We ran r²SCAN on MnMoAs2 (space group Pmn2_1) and found that its product of resistivity and electron mean free path along the least favourable axis is 59.6 ×10⁻¹⁶ Ω m² and its charge-current spin polarization P_j is -20 %.

Measurements on Ta2MgO6 (P42/mnm) find a bulk modulus of 205.8 GPa (powder, high-pressure synchrotron X-ray diffraction). We ran r²SCAN on Ta2MgO6 (space group Pmn2_1) and found that its pressure coefficient of the band gap dE_g/dP is 27.1 meV/GPa, its calculated dE_g/d ln V is -3.87 eV, its calculated hydrostatic deformation potential of the lowest direct gap (dE/d ln V) is -4.49 eV and its bulk modulus (K) is 143 GPa.